First-principles data

formula  space group  case  functional  remark  result  experiment
ScAlO3 perovskite  Pnma  neutral O vacancy  DFT-r2SCAN  -  ΔM_tot per vacancy 0.00 Bohr magnetons  -
Sr-åkermanite (Sr2MgSi2O7)  P-421m  -  DFT-r2SCAN  -  bulk modulus B 95 GPa  bulk modulus 107 GPa (high-pressure synchrotron X-ray diffraction)
double perovskite BiLaSr2O6  -  -  DFT-r2SCAN  -  minimum site-exchange energy of two unlike atoms 0.23 eV  -
Al2Ni5Fe  Pbam, orthorhombic  -  DFT-r2SCAN  -  elongation ratio of the Wulff shape 1; flatness of the crystal's equilibrium form 1; fraction of the Wulff shape covered by the predominant {hkl} family 37 %; Wulff-averaged surface energy 2.19 J/m^2; E_form (5 nm NP) -0.196 eV atom⁻¹; sphericity of the Wulff shape 0.92  -
Cu2CeGe2  I4/mmm, tetragonal  -  DFT-r2SCAN  -  enthalpy of formation -0.6 eV atom⁻¹  -
SrIn2O4  Pnma  (410) surface  DFT-r2SCAN  -  surface energy per unit area 1.3 J/m^2  -
Pt2PdZnO6 (130) surface  Cmmm, orthorhombic  -  DFT-r2SCAN  -  surface energy per unit area 1.8 J/m^2  -
hematite (ferric oxide)  -  He in an interstitial position  DFT-r2SCAN  in a cell of 20 atoms  binding energy of a single interstitial He atom -1.53 eV; relaxation volume Ω_rel of an interstitial helium atom 2.9 Å³  -
In4CaBaSe8  Fddd, orthorhombic  -  DFT-HSE06  -  calculated minimum vertical gap between the valence and conduction bands 2.55 eV; calculated band-gap energy (incl. SOC) 2.44 eV; ρ 5.01 g/cm^3; ΔE vs. competing phases 9 meV/atom  -
CdCa2As2  Cmc2_1, orthorhombic  -  the study of doping limits (r2SCAN, against HSE06's band edges)  -  E_CBM − E_pin for n-type doping 0.116 eV; p-type doping limit relative to the valence band maximum 0.07 eV  -
Zr3CaN4 (100) surface  I4/mmm, tetragonal  -  r2SCAN+rVV10  -  surface energy per unit area 1.5 J/m^2  -
Cr3Si-type PtNb3  -  no spin  r2SCAN+rVV10  -  calculated electronic band gap 0.0 eV  PtNb3 (A15, Pm-3n): band gap 0 eV (a metal, no gap)
V3CrIr4  P4/mmm  (100) surface  DFT-r2SCAN  -  surface energy per unit area 2.8 J/m^2  -
Zr4HfN6  Cmcm, orthorhombic  -  the RPA on the rivals' mixture (on r2SCAN's orbitals)  -  RPA energy with respect to decomposition products 49 meV/atom  -
CoTa2  I4/mcm, tetragonal  -  DFT-r2SCAN  -  magnetization M 0.0 μB per atom  -
TaNi15Cu4  P4/mmm  -  DFT-r2SCAN  -  volume per atom 11 Å3/atom  -
SrCu3Al5  Pnma  -  DFT-r2SCAN  -  spin polarization P of the electric current (P < 0 for minority spin) 0.00 %; smallest principal plasma frequency 2.66 eV; ω_p (maximum over directions) 5.41 eV; resistivity scaling figure of merit ρ_0 × λ 19.4 10⁻¹⁶ Ω m²; ρ × λ (best axis) 11.1 10⁻¹⁶ Ω m²; worst-axis ρλ product 40.9 10⁻¹⁶ Ω m²  -
Ruddlesden–Popper Ti3Sr4O10  -  In-on-Ti substitution  the study of a defect (r2SCAN, against HSE06's band edges, with one trapped carrier's self-interaction removed)  -  E_f(defect) at E_F = (E_V + E_C)/2 for the most favorable chemical potentials 0.72 eV  -
Y16FeW7O48  P1  -  r2SCAN0  the magnetic order is undecided  max. atomic moment 2.62 Bohr magnetons; saturation magnetisation μ_0M_s 0.05 T  -
silver aluminum telluride  I-42d, tetragonal  -  an optimally tuned hybrid (PBE-based)  -  tuned fraction of short-range exact exchange 34.7 %; Wannier spread Ω of the orbital used for tuning 3.10 Å²  -
Tc2Co3Al  Cmmm  no spin  DFT-r2SCAN  -  volume per atom 12 Å3/atom  -
SnCdSc  Cmmm, orthorhombic  -  r2SCAN+rVV10  -  magnetization M 0.0 μB per atom  -
Co3Y2Si (20-25) surface  R-3m, rhombohedral  no spin  DFT-PBEsol  -  surface energy per unit area 1.7 J/m^2  -
full-Heusler AlCrCo2 (110) surface  -  -  DFT-r2SCAN  on (110), N next to Co and Cr, H to Co  r2SCAN activation energy for dissociation of adsorbed NH3 0.79 eV; NH3 dissociation TS energy (r2SCAN) -0.374 eV  -